First-principles data

## Sc3Y2Ga2N7 (R3m), at 12 GPa
hybrid DFT (HSE06) results
computed band-gap energy: 1.28 eV

## vacancy-ordered double perovskite Rb2SnCl6
WC results
computed band-gap energy: 2.01 eV
experiment: optical gap = 4.42 eV (powder, diffuse reflectance)

## C6H6N4O2 (P-1), biaxially strained by -2% in the (100) plane
HSE06+D3(BJ) results
computed band-gap energy: 3.92 eV

## AlGa3P2As2 (Cm), at 2 GPa
HSE06@PBE results
computed band-gap energy: 1.95 eV